In experiments on MnB2 (P6/mmm), the volume is 7.92 Å³/atom (diffraction). hexagonal MnB₂ in P6/mmm was studied in PW91 (remark: not the ground state), where its average volume per atom equals 7.6 Å³ per atom.
Within r²SCAN, CeOSe in F-43m is found to have an average volume per atom of 20.7 Å³ per atom.